Computed values

Calculations on cotunnite-type BaH2 with HSE06 yield a volume per atom of 18 Å^3/atom. Experiment gives it a volume of 18.54 Å³/atom (diffraction). With HSE06, we obtain for AlAs a C33 of 116 GPa, a C44 of 57.5 GPa and a C66 of 57.5 GPa. In experiments on it, the C44 is 57.2 GPa (zinc blende, 300 K).